{"formula": "γ-Si3N4", "sg": "Fd-3m", "case": "+1.6% uniaxial strain along [110]", "experiment": "unstrained Si3N4 (cubic spinel, Fd-3m): band gap 4.8 eV (powder, soft X-ray absorption and emission spectroscopy)", "xc": "DFT (PBEsol)", "calculated E_g^dir [eV]": 3.006}
{"formula": "trigonal As5GaSe6Te3", "sg": "P3m1", "case": "+3% biaxial strain in the (0001) plane", "xc": "r2SCAN meta-GGA", "calculated E_g^dir [eV]": 0.472}
{"formula": "pyrite-type tin(IV) oxide", "sg": "Pa-3", "case": "+3.38% shear strain between [110] and [001]", "experiment": "unstrained SnO2 (rutile, P42/mnm): band gap 3.5 eV", "xc": "GW (G0W0@r2SCAN)", "calculated E_g^dir [eV]": 2.643}
{"formula": "orthorhombic B6NP5", "sg": "Pmm2", "case": "-3% biaxial strain in the (001) plane", "xc": "DD-RSH-CAM", "calculated E_g^dir [eV]": 1.767, "median photon energy hν for optical transitions [eV]": 7.350}
{"formula": "tetragonal Ge3SSe3Sn", "sg": "I4mm", "xc": "HSE06 hybrid DFT", "calculated E_g^dir [eV]": 0.692, "median photon energy hν for optical transitions [eV]": 2.182}
{"formula": "monoclinic Cd3S2Te", "sg": "Cm", "case": "+1.5% biaxial strain in the (001) plane", "xc": "PBE0-1/3", "calculated E_g^dir [eV]": 2.596}
{"formula": "tetragonal As2FePdTi2", "sg": "I-42d", "case": "at 2.5 GPa", "xc": "r2SCAN meta-GGA", "calculated E_g^dir [eV]": 0.992}
{"formula": "monoclinic yttrium(III) oxide", "sg": "C2/m", "case": "+4.5% biaxial strain in the (010) plane, other dimensions held", "experiment": "unstrained Y2O3 (Ia-3): band gap 5.6 eV (approximate value)", "xc": "evGW0@PBEsol", "calculated E_g^dir [eV]": 5.583}
{"formula": "tetragonal Ba5OSb2Se", "sg": "P4/mmm", "xc": "DFT-LDA", "calculated E_g^dir [eV]": 0.517}
{"formula": "CsKNa2Zn4P4", "sg": "I4mm", "xc": "M06-SX", "calculated E_g^dir [eV]": 1.090}
{"formula": "monoclinic AlCl6Y", "sg": "C2", "case": "-2% biaxial strain in the (001) plane", "xc": "B3LYP", "calculated E_g^dir [eV]": 6.342}
{"formula": "orthorhombic thiocarbamide", "sg": "P21212", "case": "at 0.5 GPa", "xc": "HSE06+D3", "calculated E_g^dir [eV]": 4.902}
{"formula": "monoclinic Br5Ca4Sb", "sg": "C2/m", "xc": "HSE06 hybrid DFT", "calculated E_g^dir [eV]": 2.187, "harmonic mean of the directional hole effective masses [m_e]": 0.559}
{"formula": "monoclinic Li3RbS2", "sg": "C2/m", "xc": "DFT (PBEsol)", "calculated E_g^dir [eV]": 3.066}
{"formula": "Cs2BaCd2S4", "sg": "C2/m", "xc": "ωB97X", "calculated E_g^dir [eV]": 7.321}
{"formula": "rhombohedral BiO6Y3", "sg": "R-3", "xc": "HSE06 hybrid DFT", "calculated E_g^dir [eV]": 3.892}
{"formula": "monoclinic silicon(IV) oxide", "sg": "P21/c", "case": "-1% biaxial strain in the (001) plane", "experiment": "unstrained SiO2 (P42/mnm): optical gap 8.75 eV (single crystal, 290 K, optical absorption threshold)", "xc": "DFT (PBEsol)", "calculated E_g^dir [eV]": 5.723}
{"formula": "monoclinic AgHgKS2", "sg": "C2/m", "case": "+3% biaxial strain in the (010) plane", "xc": "GW (G0W0@HSE06)", "calculated E_g^dir [eV]": 1.489}
{"formula": "rhombohedral potassium metaniobate", "case": "+2% biaxial strain in the (10-10) plane", "xc": "GW (G0W0@LDA)", "calculated E_g^dir [eV]": 4.646}
{"formula": "rhombohedral Cs2HgRb2Sb2", "sg": "R-3m", "case": "+1% biaxial strain in the (0001) plane", "xc": "TASK", "calculated E_g^dir [eV]": 2.589}
{"formula": "monoclinic Bi2O2Se3Sr2", "sg": "C2/m", "case": "+1.5% biaxial strain in the (001) plane", "xc": "HSE06 hybrid DFT", "calculated E_g^dir [eV]": 1.754, "strain-induced change in total energy [meV/atom]": 3.320, "average in-plane stress (tensile positive) [GPa]": 1.257}
{"formula": "triclinic C6H8O4", "sg": "P1", "case": "+3.6% biaxial strain in the (010) plane", "xc": "SCAN+rVV10", "calculated E_g^dir [eV]": 3.915}
{"formula": "Mg3Sn2S2Te3", "sg": "R3m", "xc": "r2SCAN meta-GGA", "calculated E_g^dir [eV]": 0.959}
{"formula": "γ-trigermanium tetranitride", "sg": "Fd-3m", "case": "-1.6% biaxial strain in the (110) plane", "xc": "r2SCAN50", "calculated E_g^dir [eV]": 6.418, "median photon energy hν for optical transitions [eV]": 12.84}